DFT results

MACE-MPA-0 (machine-learned potential) gives LuO7Si2Y [C2, #5] (remark: without LO-TO splitting) a highest optical phonon frequency at Γ of 1039 cm^-1.

DFT (PBE) predicts that H3ISr2 [P-3m1, #164] (uniaxial strain ε = -1% along [1-100]) has a lattice parameter along the a axis of 4.221 angstrom, a unit-cell edge length c of 7.728 angstrom, a calculated density of 4.220 g/cm³, a mean NN distance of 2.661 angstrom, a shortest Sr–neighbor distance in the first coordination shell of 2.454 angstrom and a longest Sr bond length in the first coordination shell of 2.474 angstrom. Measurements on unstrained H3ISr2 (P-3m1) find a = 4.26, c = 7.749 Å.

DFT (PBE) gives C2NbV [P-6m2, #187] (external pressure of 15 GPa) a lattice parameter along the a axis of 2.907 angstrom, a unit-cell edge length c of 5.460 angstrom, a calculated density of 6.978 g/cm³, a mean NN distance of 2.136 angstrom, a shortest V–neighbor distance in the first coordination shell of 2.108 angstrom and a longest V bond length in the first coordination shell of 2.108 angstrom.

DFT (PBE) predicts that GeIn2O7Si [Cm, #8] (remark: doubtful: it includes the strain energy of another functional's geometry) has a ΔEf of -1.92 eV atom⁻¹.

DFT (PBE) predicts that MgSSeZn [P3m1, #156] has a calculated density of 3.569 g/cm³, a mean NN distance of 2.445 angstrom, a lattice parameter along the a axis of 4.035 angstrom, a unit-cell edge length c of 19.87 angstrom and a ⟨d⟩ from the Mg site to its 4 NNs of 2.508 angstrom.

PBE+D3(BJ) gives HNaS [P4/nmm, #129] an energy per atom referenced to the Pbcm structure of 23.41 meV/atom.

Tersoff (force field) predicts that O2Si [Pna2_1, #33] (uniaxial strain ε = +2.4% along [001]) has an E_strained − E_unstrained of 2.671 meV/atom and an axial stress under uniaxial loading (tensile positive) of 2.319 GPa.

PW91 gives C2CrTa2 [R-3m, #166] a computed bandgap energy of 0.00 eV.

DFT (LDA) predicts that GeS3SeSn [P1, #1] (under biaxial strain of +3% in the (001) plane, other dimensions fixed) (remark: doubtful) has an orientationally averaged effective hole mass (harmonic average) of 0.779 m_0.

DFT (r2SCAN) gives AlGa2Sb3 [P3m1, #156] a ΔEf of -0.24 eV atom⁻¹.

PET-OMat-S (machine-learned potential) predicts that CoGePtSi [Pm, #6] (remark: without LO-TO splitting) has a highest optical phonon frequency at Γ of 434 cm^-1.

DFT (r2SCAN) gives awaruite (FeNi3) a lowest zone-center optical phonon frequency (negative if imaginary) of 212.0 cm^-1.